At the PET-OMAD-S (machine-learned potential) level, rutile-type silicon(IV) oxide shows a volume of 8 Å³ per atom. When it is measured, the volume is 7.75 Å³/atom (diffraction).

According to optB88-vdW, SnZn2Ru4Ge (space group P4/mmm) (superlattice with 1/1 periodicity) has a volume of 15 Å³ per atom.

At the DFT (LDA) level, PtPdTi2GeSi (space group Pmm2) (superlattice with 1/1 periodicity) shows a volume of 17 Å³ per atom.

According to DFT (PBEsol), Ni2Pd2Co (space group R3m) has a volume of 12 Å³ per atom.